Calculations on wurtzite aluminum nitride (under an applied pressure of 3 GPa) with mBJ yield a calculated band gap of 5.46 eV. Experiment gives AlN (P63mc) at ambient pressure a band gap of 6.28 eV.
With DFT-PBEsol, we obtain for Ga2AlAs3 (I-4m2) (uniaxial strain ∥ [100]: +0.75%) a calculated band gap of 0.76 eV.
With HSE06@PBE, we obtain for Li4Br3Cl (Pm-3m) a calculated band gap of 6.60 eV.
With DFT (LDA), we obtain for ordered In0.5Ga0.5N (P3m1) a calculated band gap of 0.39 eV. As measured, In0.5Ga0.5N (alloy, wurtzite, P63mc) has a band gap of 1.75 eV (film, 295 K, optical absorption).
With GW (G₀W₀@PBEsol), we obtain for KLiTe (P4/nmm) (under an applied pressure of 1 GPa) a calculated band gap of 4.00 eV.
Calculations on ScYAl2N4 (P4mm) with GW (G₀W₀@PBE) yield a calculated band gap of 1.19 eV.
With PBE+SOC, we obtain for antifluorite magnesium stannide (biaxially strained by -1.5% in the (001) plane) a calculated band gap of 0.00 eV. In the lab, unstrained Mg2Sn (Fm-3m) shows a band gap of 0.33 eV (0 K, indirect).
Calculations on AuIn2 (Fm-3m) (uniaxial strain ∥ [001]: -1%) with DFT-PBEsol yield a calculated band gap of 0.00 eV. Experimentally, unstrained AuIn2 (Fm-3m) has a band gap of 0 eV (a metal, no gap).
Calculations on ceria (cerium dioxide) (Fm-3m) (biaxially strained by +1.5% in the (001) plane) with DFT-r2SCAN yield a calculated band gap of 2.04 eV. When unstrained CeO2 (Fm-3m) is measured, the band gap is 3.2 eV (approximate value).
Calculations on KSnAs (P63mc) with rev-vdW-DF2 yield a calculated band gap of 0.30 eV. Experimentally, KSnAs (P63mc) has a band gap of 0.65 eV (powder, diffuse reflectance).
With PBE0, we obtain for AlB2N2P (P3m1) (biaxially strained by +1.5% in the (0001) plane, cell otherwise fixed) a calculated band gap of 1.79 eV.
Calculations on Sc2InN3 (I4/mmm) (biaxially strained by +0.75% in the (001) plane) with PBE0 yield a calculated band gap of 2.34 eV.